Relaxed structures from a DFT study of Be on Ge's site in GeSe2 (I-42d)

They can include metastable forms and reference structures, such as a clean host or a free molecule. Learned potentials proposed many of the starting structures, and made any amorphous part.

A periodic cell (BeGe15Se32, charge -2), relaxed in r2SCAN+rVV10 with forces of up to 0.15 eV/Å left:
48
Lattice="-11.5864 0 0 0 -11.5864 0 -5.7932 -5.7932 9.6418" pbc="T T T"
Ge -11.586 -5.797 0.034
Ge -5.795 -5.794 0.004
Se -10.246 -10.211 1.097
Se -1.365 -1.386 1.067
Se -4.35 -10.146 1.197
Se -7.241 -7.251 1.195
Se -1.43 -7.229 1.25
Se -4.353 -4.34 1.2
Se -7.226 -1.442 1.181
Se -10.169 -4.359 1.251
Ge -11.534 -8.77 2.337
Ge -11.655 -2.804 2.318
Ge -5.798 -8.707 2.401
Ge -5.789 -2.877 2.403
Se -10.106 -13.035 3.548
Se -4.326 -13.05 3.611
Se -13.056 -10.129 3.588
Se -7.257 -10.123 3.614
Se -10.181 -7.283 3.639
Se -4.356 -7.267 3.61
Se -12.976 -4.299 3.641
Se -7.224 -4.323 3.611
Ge -14.459 -8.685 4.819
Ge -8.688 -8.662 4.833
Ge -14.478 -2.921 4.827
Ge -8.719 -2.893 4.799
Se -7.262 -13.055 6.024
Se -13.055 -13.021 6.031
Se -10.121 -10.152 6.023
Se -4.332 -10.127 6.025
Se -13.074 -7.187 6.002
Se -10.096 -4.393 5.987
Se -7.243 -7.27 6.073
Se -4.337 -4.314 6.066
Ge -14.501 -11.584 7.236
Ge -8.676 -11.59 7.23
Ge -14.566 -5.845 7.307
Ge -8.601 -5.723 7.304
Se -13.017 -15.954 8.388
Se -15.936 -13.029 8.446
Se -7.235 -10.156 8.446
Se -13.04 -10.148 8.444
Se -10.147 -7.211 8.38
Se -7.163 -16.025 8.549
Se -10.126 -13.022 8.451
Se -15.994 -7.142 8.547
Ge -11.579 -5.79 9.602
Be -5.795 -5.795 9.641

A periodic cell (BeGe15Se32), relaxed in r2SCAN+rVV10 with forces of up to 0.14 eV/Å left:
48
Lattice="-11.5864 0 0 0 -11.5864 0 -5.7932 -5.7932 9.6418" pbc="T T T"
Ge -11.571 -5.786 0.04
Ge -5.799 -5.806 0.037
Se -4.365 -10.108 1.192
Se -1.455 -7.299 1.161
Se -7.252 -7.241 1.242
Se -4.354 -4.364 1.238
Se -10.113 -4.27 1.166
Se -7.23 -1.473 1.155
Se -10.694 -10.808 1.321
Se -0.922 -0.813 1.298
Ge -11.756 -8.83 2.433
Ge -5.825 -8.72 2.436
Ge -5.767 -2.851 2.407
Ge -11.429 -2.753 2.422
Se -10.122 -7.445 3.409
Se -13.038 -4.16 3.41
Se -4.288 -12.949 3.518
Se -7.266 -10.218 3.586
Se -9.976 -13.036 3.742
Se -4.425 -7.248 3.666
Se -7.143 -4.316 3.668
Se -13.199 -10.122 3.757
Ge -2.861 -14.378 4.76
Ge -8.718 -8.787 4.793
Ge -2.98 -8.612 4.949
Ge -8.625 -2.963 4.92
Se -13 -7.144 5.941
Se -10.157 -4.442 5.916
Se -4.267 -4.27 5.934
Se -13 -13.017 6.044
Se -7.309 -7.3 5.959
Se -7.239 -13.046 6.123
Se -10.164 -10.161 6.067
Se -4.365 -10.171 6.108
Ge -14.459 -5.751 7.178
Ge -8.689 -5.802 7.201
Ge -14.464 -11.599 7.265
Ge -8.705 -11.585 7.286
Se -15.956 -7.163 8.231
Se -7.246 -15.977 8.332
Se -13.068 -15.916 8.485
Se -15.922 -13.036 8.486
Se -10.134 -13.04 8.482
Se -13.023 -10.154 8.463
Se -7.234 -10.137 8.487
Se -10.096 -7.231 8.486
Be -5.784 -5.771 8.993
Ge -11.585 -17.367 9.628

A periodic cell (BeGe15Se32, charge -1, net moment 1 μB), relaxed in r2SCAN+rVV10 with forces of up to 0.13 eV/Å left:
48
Lattice="-11.5864 0 0 0 -11.5864 0 -5.7932 -5.7932 9.6418" pbc="T T T"
Ge -11.597 -5.806 0.023
Be -11.585 -11.575 0.175
Se -1.381 -1.423 1.117
Se -10.211 -10.199 1.177
Se -4.348 -10.159 1.192
Se -7.235 -7.25 1.174
Se -1.437 -7.282 1.206
Se -10.167 -4.349 1.219
Se -4.356 -4.332 1.172
Se -7.241 -1.431 1.164
Ge -11.54 -8.76 2.381
Ge -5.776 -8.672 2.386
Ge -5.805 -2.885 2.373
Ge -11.641 -2.843 2.363
Se -4.323 -13.064 3.578
Se -10.117 -13.039 3.564
Se -13.058 -10.139 3.61
Se -7.216 -10.089 3.615
Se -4.325 -7.246 3.596
Se -7.237 -4.317 3.598
Se -10.201 -7.251 3.659
Se -12.982 -4.333 3.658
Ge -8.696 -14.46 4.807
Ge -2.9 -8.701 4.824
Ge -8.687 -8.648 4.816
Ge -2.911 -2.933 4.82
Se -13.063 -13.05 6.02
Se -7.233 -13.029 6.01
Se -10.111 -10.144 6
Se -4.361 -10.141 6.025
Se -10.068 -4.356 6.035
Se -4.395 -4.328 6.035
Se -7.226 -7.264 6.056
Se -13.115 -7.216 6.053
Ge -14.505 -11.594 7.217
Ge -8.673 -11.582 7.213
Ge -14.608 -5.827 7.297
Ge -8.58 -5.73 7.293
Se -13.058 -15.955 8.391
Se -10.131 -13.017 8.419
Se -13.037 -10.155 8.407
Se -7.239 -10.155 8.445
Se -10.104 -7.189 8.409
Se -6.984 -16.064 8.472
Se -15.925 -13.026 8.456
Se -16.1 -7.116 8.542
Ge -11.59 -11.583 9.622
Ge -11.593 -5.78 9.595

A periodic cell (BeGe31Se64, charge -2), relaxed in r2SCAN+rVV10:
96
Lattice="0 -11.5864 -9.6418 -11.5864 0 -9.6418 11.5864 0 -9.6418" pbc="T T T"
Se -1.474 -10.134 -25.365
Ge -2.871 -8.702 -24.129
Se -4.327 -10.11 -22.883
Se 1.464 -10.138 -22.9
Se -1.461 -7.233 -22.905
Ge -2.9 -11.582 -21.696
Ge -2.889 -5.784 -21.688
Se -7.229 -10.157 -20.547
Se 4.328 -10.151 -20.475
Se -1.449 -10.144 -20.487
Se -4.352 -7.223 -20.49
Se 1.427 -7.213 -20.498
Se -1.467 -4.334 -20.467
Ge -5.823 -11.576 -19.305
Ge 0 -11.583 -19.287
Ge -5.794 -5.786 -19.274
Ge 0.003 -5.761 -19.269
Se -10.22 -10.195 -18.196
Se -1.372 -1.383 -18.196
Se -4.375 -10.148 -18.078
Se 1.436 -10.134 -18.085
Se 7.247 -10.12 -18.105
Se -1.428 -7.252 -18.095
Se -7.232 -7.242 -18.077
Se 4.364 -7.236 -18.079
Se -4.357 -4.329 -18.081
Se 1.419 -4.354 -18.026
Ge -11.52 -8.776 -16.959
Ge -0.069 -2.802 -16.962
Ge -5.799 -8.692 -16.865
Ge 0.003 -8.684 -16.869
Ge 5.801 -8.698 -16.877
Se -7.239 -10.129 -15.658
Se -1.446 -10.121 -15.671
Se 4.349 -10.128 -15.665
Se -10.191 -7.274 -15.651
Se -4.335 -7.259 -15.676
Se 1.472 -7.253 -15.686
Se 7.233 -7.253 -15.657
Se -7.257 -4.315 -15.677
Se -1.404 -4.304 -15.66
Se 4.348 -4.326 -15.663
Se -4.354 -1.447 -15.655
Se 1.468 -1.444 -15.723
Ge -8.706 -8.68 -14.486
Ge -2.884 -2.897 -14.489
Ge 2.868 -2.878 -14.491
Ge -2.9 -8.699 -14.446
Ge 2.881 -8.713 -14.444
Ge -8.687 -2.876 -14.443
Se -4.303 -10.181 -13.276
Se -7.27 -7.248 -13.251
Se -1.457 -7.229 -13.273
Se 4.324 -7.226 -13.274
Se -10.13 -4.344 -13.267
Se 1.459 -4.344 -13.262
Se 7.259 -4.349 -13.27
Se -7.286 -1.391 -13.274
Se -1.466 -1.439 -13.262
Se 1.449 -10.103 -13.199
Se -4.319 -4.326 -13.249
Se 4.323 -1.468 -13.247
Ge -8.698 -5.785 -12.055
Ge -2.891 -5.793 -12.056
Ge 2.898 0 -12.055
Ge -2.807 -11.515 -11.965
Ge 2.885 -5.796 -12.046
Ge -8.785 -0.061 -11.963
Se -1.433 -4.365 -10.852
Se 7.226 -1.419 -10.908
Se -4.336 -7.232 -10.849
Se 1.46 -7.244 -10.828
Se 4.342 -4.354 -10.845
Se -7.255 -4.346 -10.844
Se -4.333 -1.427 -10.833
Se 1.446 -1.437 -10.847
Se -1.384 -10.211 -10.737
Se -10.209 -1.364 -10.737
Ge -5.794 -5.79 -9.659
Ge 5.821 0 -9.665
Be -0.004 -11.58 -9.641
Ge -0.006 -5.816 -9.627
Se 1.426 -4.324 -8.453
Se -7.247 -1.455 -8.457
Se -1.421 -7.22 -8.379
Se -4.365 -4.342 -8.44
Se -1.436 -1.442 -8.439
Se 4.373 -1.424 -8.433
Ge -5.801 -2.882 -7.235
Ge -0.004 -2.894 -7.224
Ge 5.796 -2.884 -7.223
Se -1.475 -4.326 -6.044
Se -4.353 -1.453 -6.019
Se 1.441 -1.456 -6.024
Ge -2.882 -2.867 -4.8
Se -1.453 -1.469 -3.561

A periodic cell (BeGe31Se64), relaxed in r2SCAN+rVV10:
96
Lattice="0 -11.5864 -9.6418 -11.5864 0 -9.6418 11.5864 0 -9.6418" pbc="T T T"
Se -1.623 -10.087 -25.099
Ge 2.864 -8.767 -24.155
Se 1.467 -10.164 -22.855
Se -4.412 -10.06 -22.787
Se -1.502 -7.155 -22.828
Ge -2.941 -11.546 -21.664
Se -7.402 -10.184 -20.462
Se -1.468 -10.128 -20.465
Se 4.407 -10.127 -20.534
Se 1.452 -7.149 -20.512
Se -1.379 -4.212 -20.482
Se -4.294 -7.154 -20.441
Ge 0 -11.576 -19.292
Ge 5.898 -11.531 -19.332
Ge 0.057 -5.67 -19.287
Ge -5.792 -5.777 -19.239
Se 7.293 -10.017 -18.151
Se 4.376 -7.212 -18.175
Se -4.431 -10.183 -18.14
Se 1.451 -10.107 -18.127
Se -7.253 -7.246 -18.091
Se -1.379 -7.124 -18.085
Se -4.33 -4.308 -18.094
Se 1.531 -4.189 -18.136
Se -10.678 -10.78 -17.923
Se -0.908 -0.785 -17.921
Ge -5.845 -8.74 -16.911
Ge 0.043 -8.628 -16.92
Ge 5.826 -8.617 -16.925
Ge 5.759 -2.941 -16.931
Ge 11.399 -8.824 -16.832
Ge 0.19 -2.74 -16.834
Se -7.321 -10.207 -15.761
Se -1.441 -10.077 -15.78
Se -10.168 -7.413 -15.838
Se -1.418 -4.149 -15.839
Se -4.264 -1.357 -15.753
Se 4.398 -10.078 -15.738
Se -4.405 -7.274 -15.741
Se 1.51 -7.206 -15.722
Se 4.395 -4.411 -15.653
Se -7.183 -4.281 -15.741
Se 7.186 -7.144 -15.647
Se 1.621 -1.477 -15.453
Ge -2.906 -8.674 -14.554
Ge 2.939 -8.668 -14.513
Ge -2.858 -2.796 -14.508
Ge 8.564 -8.551 -14.34
Ge 3.02 -3.012 -14.335
Se -4.338 -10.15 -13.391
Se 1.472 -10.106 -13.369
Se -7.278 -7.269 -13.381
Se -1.46 -7.165 -13.431
Se -10.132 -4.387 -13.421
Se -4.303 -4.293 -13.376
Se -7.252 -1.409 -13.383
Se 4.359 -7.26 -13.229
Se 1.492 -4.406 -13.183
Se 7.223 -4.295 -13.23
Se 4.416 -1.495 -13.158
Se -1.459 -1.399 -13.21
Ge -8.694 -5.789 -12.174
Ge -2.892 -5.773 -12.167
Ge -2.833 -11.509 -12.15
Ge 2.885 -5.902 -11.979
Ge 8.697 -5.656 -11.981
Ge 2.945 -0.019 -12.024
Se -1.374 -10.123 -11.017
Se -4.362 -7.218 -11.003
Se -7.229 -4.344 -11.003
Se -10.219 -1.436 -11.018
Se -1.454 -4.409 -10.861
Se -4.408 -1.434 -10.893
Se 1.379 -7.351 -10.839
Se 4.288 -4.403 -10.794
Se 1.468 -1.436 -10.826
Se 7.397 -1.378 -10.827
Be 0.001 -11.568 -10.277
Ge -5.792 -5.778 -9.774
Ge -5.897 -0.029 -9.69
Ge -0.054 -5.891 -9.645
Se -1.525 -7.369 -8.488
Se -4.372 -4.343 -8.537
Se -7.298 -1.54 -8.512
Se -1.455 -1.452 -8.483
Se 4.431 -1.372 -8.494
Se 1.375 -4.431 -8.444
Ge -0.047 -2.93 -7.274
Ge 5.846 -2.818 -7.269
Se -1.517 -4.349 -6.079
Se -4.404 -1.481 -6.096
Se 1.431 -1.481 -6.128
Ge -2.942 -2.885 -4.868
Ge 2.904 -2.881 -4.907
Se -1.469 -1.45 -3.727
Ge 2.828 -0.051 -2.505

A periodic cell (BeGe31Se64, charge -1, net moment 1 μB), relaxed in r2SCAN+rVV10:
96
Lattice="0 -11.5864 -9.6418 -11.5864 0 -9.6418 11.5864 0 -9.6418" pbc="T T T"
Ge 0.055 -8.774 -26.532
Se -1.477 -10.139 -25.309
Ge -2.889 -8.697 -24.098
Ge 2.879 -8.68 -24.101
Se -4.348 -10.116 -22.868
Se 1.462 -10.138 -22.875
Se -1.47 -7.231 -22.888
Ge -2.913 -11.584 -21.685
Ge 2.88 -5.786 -21.69
Se -7.298 -10.159 -20.49
Se -1.459 -10.152 -20.474
Se 4.356 -10.167 -20.475
Se -4.351 -7.229 -20.474
Se 1.43 -7.206 -20.47
Se -1.487 -4.332 -20.461
Ge -5.838 -11.581 -19.29
Ge -5.798 -5.801 -19.256
Ge 0.003 -5.742 -19.266
Be -0.014 -0.001 -19.04
Se -10.196 -10.196 -18.1
Se 7.273 -10.165 -18.083
Se -4.391 -10.144 -18.08
Se 1.435 -10.138 -18.085
Se 4.371 -7.258 -18.084
Se -7.24 -7.248 -18.051
Se -1.426 -7.221 -18.076
Se -4.358 -4.348 -18.059
Se 1.426 -4.278 -18.081
Se -1.408 -1.394 -18.091
Ge 0.007 -8.68 -16.879
Ge 5.83 -8.701 -16.89
Ge 5.745 -2.897 -16.888
Ge -0.065 -2.822 -16.895
Ge -5.805 -8.697 -16.846
Ge -5.792 -2.902 -16.849
Se -1.444 -10.123 -15.683
Se 4.366 -10.13 -15.691
Se -4.331 -7.271 -15.653
Se 7.236 -7.253 -15.654
Se 1.467 -7.243 -15.688
Se -7.266 -4.327 -15.656
Se 4.337 -4.343 -15.656
Se 1.462 -1.459 -15.662
Se -7.229 -10.13 -15.617
Se -10.196 -7.262 -15.617
Se -1.405 -4.331 -15.623
Se -4.376 -1.469 -15.611
Ge 2.924 -8.683 -14.483
Ge -2.885 -2.911 -14.457
Ge 2.876 -2.904 -14.454
Ge 8.657 -2.91 -14.48
Ge -2.885 -8.708 -14.44
Se 1.46 -10.094 -13.285
Se 4.349 -7.228 -13.266
Se 7.227 -4.366 -13.269
Se -4.278 -10.173 -13.212
Se -1.448 -7.26 -13.239
Se -7.267 -7.235 -13.248
Se -4.328 -4.351 -13.243
Se 1.454 -4.364 -13.239
Se -10.151 -4.337 -13.246
Se -1.47 -1.451 -13.232
Se 4.331 -1.48 -13.23
Se -7.313 -1.422 -13.215
Ge -2.891 -5.805 -12.048
Ge 2.893 -5.811 -12.037
Ge 8.681 -5.785 -12.04
Ge 2.903 -0.008 -12.045
Se -1.161 -10.332 -10.873
Se 7.274 -1.447 -10.86
Se -10.46 -1.259 -10.889
Se 1.472 -7.266 -10.823
Se -4.34 -7.24 -10.844
Se -7.254 -4.356 -10.841
Se -1.439 -4.388 -10.826
Se 4.34 -4.37 -10.826
Se -4.366 -1.43 -10.833
Se 1.45 -1.444 -10.837
Ge -5.796 -5.799 -9.655
Ge 5.83 -0.017 -9.651
Ge -0.008 -5.85 -9.624
Ge -0.003 -0.005 -9.64
Se -1.43 -7.307 -8.429
Se 1.42 -4.372 -8.436
Se -4.382 -4.334 -8.444
Se -1.444 -1.455 -8.439
Se -7.283 -1.425 -8.432
Se 4.381 -1.448 -8.437
Ge -0.013 -2.916 -7.238
Se -1.477 -4.348 -6.048
Se -4.383 -1.469 -6.04
Se 1.435 -1.472 -6.04
Ge 2.877 -2.89 -4.8
Se -1.46 -1.501 -3.641
Ge -2.798 -0.004 -2.354
Ge 2.786 -0.015 -2.358

A periodic cell (BeGe15Se32), relaxed in HSE06:
48
Lattice="-11.5864 0 0 0 -11.5864 0 -5.7932 -5.7932 9.6418" pbc="T T T"
Ge -5.799 -5.801 0.042
Ge -11.577 -5.786 0.05
Se -4.38 -10.121 1.202
Se -1.443 -7.309 1.165
Se -7.242 -7.243 1.236
Se -4.357 -4.362 1.232
Se -10.128 -4.268 1.168
Se -7.216 -1.467 1.171
Se -10.707 -10.802 1.325
Se -0.904 -0.811 1.309
Ge -11.758 -8.84 2.434
Ge -5.826 -8.719 2.43
Ge -5.763 -2.857 2.404
Ge -11.421 -2.742 2.423
Se -10.124 -7.468 3.408
Se -13.034 -4.131 3.408
Se -4.296 -12.964 3.526
Se -7.262 -10.2 3.586
Se -9.978 -13.027 3.735
Se -4.426 -7.267 3.665
Se -7.145 -4.296 3.667
Se -13.193 -10.124 3.76
Ge -2.873 -14.385 4.765
Ge -8.712 -8.784 4.796
Ge -2.979 -8.619 4.947
Ge -8.626 -2.952 4.914
Se -13.016 -7.15 5.941
Se -10.139 -4.428 5.927
Se -4.263 -4.284 5.935
Se -13.019 -13.018 6.038
Se -7.315 -7.298 5.958
Se -7.249 -13.048 6.123
Se -10.15 -10.166 6.058
Se -4.355 -10.164 6.112
Ge -14.463 -5.758 7.179
Ge -8.687 -5.801 7.197
Ge -14.464 -11.596 7.261
Ge -8.705 -11.588 7.277
Se -15.952 -7.161 8.241
Se -7.236 -15.989 8.32
Se -13.058 -15.932 8.466
Se -15.919 -13.006 8.495
Se -10.133 -13.018 8.487
Se -13.023 -10.167 8.462
Se -7.238 -10.162 8.486
Se -10.112 -7.21 8.468
Be -5.785 -5.78 8.993
Ge -11.59 -17.368 9.629

A periodic cell (BeGe15Se32, charge -1, net moment 1 μB), relaxed in HSE06:
48
Lattice="-11.5864 0 0 0 -11.5864 0 -5.7932 -5.7932 9.6418" pbc="T T T"
Ge -11.591 -5.803 0.011
Be -11.591 -11.593 0.288
Se -10.21 -10.201 1.222
Se -4.36 -10.15 1.191
Se -1.415 -7.285 1.18
Se -7.208 -7.246 1.175
Se -10.189 -4.338 1.202
Se -4.377 -4.329 1.175
Se -7.23 -1.436 1.17
Se -1.385 -1.421 1.19
Ge -11.548 -8.742 2.378
Ge -5.771 -8.671 2.39
Ge -5.813 -2.894 2.381
Ge -11.631 -2.849 2.376
Se -10.107 -13.078 3.603
Se -4.353 -13.062 3.573
Se -13.061 -10.09 3.624
Se -7.21 -10.089 3.598
Se -4.337 -7.251 3.61
Se -7.241 -4.322 3.599
Se -10.198 -7.266 3.65
Se -12.972 -4.326 3.659
Ge -14.489 -8.677 4.838
Ge -8.707 -8.686 4.782
Ge -8.682 -2.9 4.824
Ge -2.886 -2.898 4.769
Se -7.244 -13.05 6.03
Se -13.084 -13.017 5.996
Se -10.103 -10.17 5.984
Se -4.345 -10.12 6.036
Se -7.265 -7.307 6.023
Se -4.332 -4.283 6
Se -13.13 -7.215 6.097
Se -10.041 -4.363 6.082
Ge -14.504 -11.581 7.217
Ge -8.675 -11.592 7.21
Ge -14.589 -5.771 7.273
Ge -8.581 -5.792 7.276
Se -6.884 -16.185 8.393
Se -13.06 -15.958 8.425
Se -15.921 -13.009 8.443
Se -10.136 -13.006 8.416
Se -13.033 -10.165 8.412
Se -7.247 -10.176 8.44
Se -10.1 -7.184 8.443
Se -16.251 -6.992 8.387
Ge -11.584 -11.582 9.617
Ge -11.592 -5.781 9.616

A periodic cell (BeGe15Se32, charge -2), relaxed in HSE06:
48
Lattice="-11.5864 0 0 0 -11.5864 0 -5.7932 -5.7932 9.6418" pbc="T T T"
Ge -11.592 -5.795 0.037
Ge -5.796 -5.792 0.001
Se -10.249 -10.215 1.102
Se -1.353 -1.387 1.081
Se -4.365 -10.147 1.196
Se -7.22 -7.253 1.194
Se -10.177 -4.364 1.249
Se -4.364 -4.344 1.198
Se -7.218 -1.445 1.183
Se -1.415 -7.232 1.252
Ge -11.536 -8.777 2.332
Ge -11.645 -2.807 2.319
Ge -5.798 -8.711 2.404
Ge -5.785 -2.874 2.398
Se -10.097 -13.05 3.546
Se -4.323 -13.06 3.606
Se -13.063 -10.107 3.592
Se -7.259 -10.106 3.619
Se -10.193 -7.296 3.633
Se -4.36 -7.281 3.611
Se -12.969 -4.278 3.647
Se -7.221 -4.294 3.616
Ge -14.464 -8.68 4.825
Ge -8.7 -8.663 4.827
Ge -14.48 -2.919 4.827
Ge -8.725 -2.897 4.808
Se -7.273 -13.062 6.025
Se -13.072 -13.019 6.027
Se -10.105 -10.16 6.021
Se -4.325 -10.126 6.026
Se -13.087 -7.179 5.997
Se -10.08 -4.408 5.993
Se -7.258 -7.283 6.066
Se -4.324 -4.312 6.067
Ge -14.504 -11.581 7.234
Ge -8.672 -11.593 7.23
Ge -14.566 -5.843 7.307
Ge -8.592 -5.733 7.304
Se -13.015 -15.965 8.384
Se -13.04 -10.162 8.44
Se -7.233 -10.166 8.439
Se -10.148 -7.191 8.382
Se -7.161 -16.029 8.537
Se -15.933 -13.008 8.454
Se -10.125 -13.007 8.452
Se -15.994 -7.13 8.542
Ge -11.585 -5.789 9.604
Be -5.798 -5.793 9.641

A periodic cell (BeGe15Se32, charge -1, net moment 1 μB), relaxed in HSE06:
48
Lattice="-11.5864 0 0 0 -11.5864 0 -5.7932 -5.7932 9.6418" pbc="T T T"
Ge -5.808 -5.796 0.017
Ge -0.013 -5.791 0.014
Se -4.379 -10.132 1.211
Se -1.425 -7.27 1.195
Se -7.226 -7.247 1.228
Se -4.378 -4.356 1.224
Se -10.178 -4.316 1.185
Se -7.214 -1.462 1.187
Se -1.21 -1.131 1.225
Se -10.409 -10.466 1.256
Ge -11.612 -8.783 2.369
Ge -5.806 -8.706 2.434
Ge -5.791 -2.88 2.422
Ge -11.583 -2.798 2.352
Se -10.077 -13.044 3.602
Se -4.326 -13.029 3.588
Se -13.105 -10.106 3.643
Se -7.265 -10.135 3.616
Se -10.165 -7.33 3.553
Se -4.382 -7.263 3.646
Se -7.208 -4.315 3.648
Se -13.01 -4.248 3.561
Ge -2.893 -14.468 4.805
Ge -8.714 -8.701 4.814
Ge -8.707 -2.921 4.837
Ge -14.496 -8.655 4.87
Se -13.049 -13.031 6.028
Se -10.138 -10.154 6.028
Se -7.29 -7.285 6.033
Se -13.058 -7.169 5.989
Se -10.112 -4.417 5.978
Se -4.305 -4.306 6.027
Se -7.293 -13.051 6.053
Se -4.323 -10.151 6.053
Ge -14.485 -11.603 7.243
Ge -8.705 -11.581 7.245
Ge -14.531 -5.814 7.265
Ge -8.636 -5.757 7.269
Se -7.191 -16.002 8.441
Se -13.048 -15.95 8.441
Se -7.244 -10.15 8.443
Se -15.972 -7.16 8.431
Se -15.948 -13.02 8.454
Se -10.136 -13.007 8.467
Se -13.049 -10.167 8.451
Se -10.107 -7.2 8.465
Be -5.802 -5.802 9.362
Ge -11.591 -5.784 9.629

A periodic cell (BeGe15Se32), relaxed in DD-RSH-CAM:
48
Lattice="-11.5864 0 0 0 -11.5864 0 -5.7932 -5.7932 9.6418" pbc="T T T"
Ge -11.577 -5.787 0.045
Ge -5.798 -5.801 0.035
Se -4.391 -10.123 1.204
Se -1.432 -7.312 1.166
Se -7.231 -7.243 1.235
Se -4.369 -4.361 1.233
Se -10.14 -4.267 1.169
Se -7.205 -1.465 1.173
Se -10.713 -10.802 1.329
Se -0.899 -0.809 1.315
Ge -11.758 -8.845 2.439
Ge -5.827 -8.719 2.436
Ge -5.763 -2.857 2.411
Ge -11.42 -2.738 2.427
Se -10.125 -7.47 3.406
Se -13.032 -4.128 3.405
Se -4.298 -12.964 3.529
Se -7.26 -10.201 3.588
Se -9.976 -13.025 3.734
Se -4.427 -7.266 3.665
Se -7.145 -4.298 3.667
Se -13.194 -10.127 3.759
Ge -2.872 -14.386 4.759
Ge -8.712 -8.784 4.79
Ge -2.98 -8.621 4.939
Ge -8.623 -2.95 4.908
Se -13.026 -7.152 5.94
Se -10.131 -4.425 5.924
Se -4.253 -4.285 5.933
Se -13.032 -13.017 6.04
Se -7.326 -7.298 5.959
Se -7.258 -13.046 6.124
Se -10.139 -10.166 6.057
Se -4.346 -10.162 6.113
Ge -14.462 -5.758 7.182
Ge -8.69 -5.801 7.199
Ge -14.464 -11.594 7.268
Ge -8.705 -11.588 7.284
Se -15.949 -7.159 8.242
Se -7.237 -15.992 8.315
Se -13.056 -15.932 8.463
Se -15.917 -13.007 8.496
Se -10.133 -13.02 8.486
Se -13.022 -10.165 8.462
Se -7.239 -10.162 8.489
Se -10.114 -7.211 8.465
Be -5.785 -5.78 8.992
Ge -11.589 -5.782 9.623

A periodic cell (BeGe15Se32, charge -1, net moment 1 μB), relaxed in DD-RSH-CAM:
48
Lattice="-11.5864 0 0 0 -11.5864 0 -5.7932 -5.7932 9.6418" pbc="T T T"
Ge -0.006 -5.799 0.009
Be -11.592 -11.593 0.29
Se -10.218 -10.201 1.223
Se -4.37 -10.149 1.189
Se -1.411 -7.281 1.182
Se -7.204 -7.245 1.181
Se -10.182 -4.34 1.197
Se -4.378 -4.333 1.18
Se -7.226 -1.438 1.169
Se -1.379 -1.42 1.194
Ge -11.551 -8.741 2.38
Ge -5.774 -8.673 2.398
Ge -11.625 -2.855 2.373
Ge -5.809 -2.892 2.382
Se -10.105 -13.084 3.6
Se -4.346 -13.061 3.57
Se -13.067 -10.083 3.626
Se -7.215 -10.094 3.6
Se -10.202 -7.263 3.649
Se -4.337 -7.247 3.606
Se -7.237 -4.32 3.599
Se -12.97 -4.32 3.661
Ge -8.714 -8.687 4.778
Ge -2.909 -8.672 4.84
Ge -8.681 -2.902 4.824
Ge -2.882 -2.893 4.771
Se -7.246 -13.057 6.035
Se -13.081 -13.007 5.992
Se -10.101 -10.179 5.978
Se -4.345 -10.119 6.039
Se -7.266 -7.317 6.019
Se -4.328 -4.278 6
Se -13.132 -7.213 6.094
Se -10.031 -4.366 6.085
Ge -14.505 -11.58 7.217
Ge -8.673 -11.594 7.211
Ge -14.587 -5.766 7.273
Ge -8.583 -5.806 7.278
Se -6.888 -16.197 8.384
Se -13.062 -15.95 8.431
Se -15.919 -13.005 8.447
Se -10.137 -13.004 8.417
Se -13.031 -10.168 8.41
Se -7.248 -10.172 8.437
Se -16.254 -6.98 8.381
Se -10.101 -7.195 8.451
Ge -11.584 -11.582 9.619
Ge -11.593 -5.782 9.61

A periodic cell (BeGe15Se32, charge -2), relaxed in DD-RSH-CAM:
48
Lattice="-11.5864 0 0 0 -11.5864 0 -5.7932 -5.7932 9.6418" pbc="T T T"
Ge -11.592 -5.795 0.033
Be -0.005 0 0
Se -10.255 -10.215 1.103
Se -1.35 -1.388 1.079
Se -4.375 -10.145 1.197
Se -7.209 -7.253 1.192
Se -10.184 -4.366 1.249
Se -4.369 -4.346 1.197
Se -7.217 -1.445 1.186
Se -1.406 -7.232 1.254
Ge -11.533 -8.777 2.334
Ge -11.646 -2.807 2.317
Ge -5.8 -8.712 2.409
Ge -5.782 -2.873 2.395
Se -10.097 -13.057 3.545
Se -4.323 -13.066 3.609
Se -13.06 -10.101 3.594
Se -7.257 -10.108 3.622
Se -10.194 -7.294 3.632
Se -4.358 -7.286 3.611
Se -12.969 -4.274 3.645
Se -7.221 -4.281 3.614
Ge -14.464 -8.682 4.826
Ge -8.698 -8.661 4.819
Ge -14.479 -2.921 4.827
Ge -8.728 -2.897 4.81
Se -7.282 -13.06 6.026
Se -13.079 -13.021 6.03
Se -10.09 -10.157 6.022
Se -4.323 -10.128 6.024
Se -13.093 -7.181 5.998
Se -10.081 -4.406 5.995
Se -7.266 -7.283 6.064
Se -4.319 -4.314 6.066
Ge -14.504 -11.579 7.233
Ge -8.674 -11.596 7.237
Ge -14.565 -5.843 7.307
Ge -8.593 -5.73 7.301
Se -13.013 -15.972 8.385
Se -13.042 -10.166 8.441
Se -7.233 -10.168 8.437
Se -10.146 -7.182 8.382
Se -7.162 -16.036 8.538
Se -15.932 -13.002 8.452
Se -10.127 -13.01 8.454
Se -15.993 -7.123 8.543
Ge -11.587 -11.584 9.639
Ge -11.586 -5.792 9.608
